DFT results

With DFT-PBEsol, we obtain for a (11-20)-oriented surface of indium scandium nitride InScN2 (P3m1) (5.3 Å thick) an electron affinity of 3.6 eV. With DFT-r2SCAN, we obtain for the baddeleyite-type HfO2(0 1 0) surface (10.3 Å thick) an electron affinity of 1.5 eV. Experimentally, HfO2 (phase not stated) has an electron affinity of 2.7 eV. With DFT-PBEsol, we obtain for orthorhombic NiGe (Pnma) a volume of 13 Å3/atom. As measured, NiGe (Pnma) has a volume of 13.40 Å³/atom (diffraction). Calculations on an Al(Si) center (site 1 of 4) in calcium lanthanum silicide Ca3LaSi8 (P-4m2) (12.5% Al doping) with DFT-PBE yield a lattice parameter a of 4.317 Å, a lattice constant c of 13.75 Å, an avg. dopant–NN distance (3 neighbors) of 2.446 Å and a relative change in volume per atom of 0.762 %.